Computed values

Within r²SCAN, hexagonal Na5LiSbP [#187] is found to have a magnetic moment of 0.00 μ_B/atom. Hg3IBr5 [Cc] was studied in r2SCAN+rVV10, where its G equals 6 GPa and its Young modulus equals 16 GPa. claudetite II (As2O3) [P21/c] was studied in HSE06+D3, where its computed band-gap energy equals 4.48 eV. When it is measured, the band gap is 4.0 eV (monoclinic). Within a test of r2SCAN+U's magnetic order (no splitting calculated), trirutile nickel antimonate is found to have a mean altermagnetic spin-splitting energy calculated with the HSE06 hybrid functional of 0.000 eV. monoclinic BaTe2O7 [#13] was studied in r²SCAN, where its atomic volume equals 14.4 Å³/atom. tetragonal trisodium phosphate [#122] was studied in r²SCAN, where its volumetric mass density equals 2.90 g/cc, its formation energy with respect to competing phases equals 29 meV atom⁻¹ and its E_coh equals 4.59 eV/atom. In the lab, Na3PO4 (P-421c) shows a cohesive energy of 3550.7 kJ/mol (298 K). Within r²SCAN, cubic MgZr3H8 [#221] is found to have a volumetric mass density of 4.71 g/cc, an E_coh of 3.66 eV/atom and a density of states at the Fermi energy of 0.10 per eV per atom. Ce2U5O13 [R-3m] was studied in r2SCAN+U, where its computed band-gap energy equals 0.79 eV. monoclinic CsSiTe3 [#9] was studied in r2SCAN+rVV10, where its volumetric mass density equals 4.74 g/cc, its formation energy with respect to competing phases equals -19 meV atom⁻¹ and its E_coh equals 3.20 eV/atom. Experimentally, CsSiTe3 (monoclinic) has a density of 4.74 g/cm³ (calculated from X-ray cell). monoclinic Li4Cr2TcO7 [#8] was studied in r2SCAN+rVV10, where its ΔEf equals -2.26 eV/atom. Within r2SCAN+U+rVV10, Mn7Br13 [P1] is found to have a ΔEf of -1.12 eV/atom. Within PBE with independent particles and HSE06's gap, at 589 nm, rhombohedral Ra3Dy4O9 [#155] (gap: HSE06, wavelength: 589, thickness: 500) (remark: 4f levels left out) is found to have a refractive index n at 589 nm (below the direct band gap) of 2.05 and a refractive-index anisotropy Δn at 589 nm (when below the direct energy gap) of 0.057. Within r²SCAN, cubic Li6NiCl8 [#225] is found to have a magnetic moment of 0.00 μ_B/atom. cubic RuIr3 [#221] was studied in GGA-PBE, where its magnetic moment equals 0.00 μ_B/atom. Within GGA-PBEsol, rhombohedral Y3Al2C3N [#160] is found to have a ΔEf of -0.69 eV/atom. orthorhombic CeNi2Al5 [#71] was studied in r²SCAN, where its atomic volume equals 16.6 Å³/atom. Experimentally, CeNi2Al5 (Immm) has a volume of 16.70 Å³/atom (diffraction).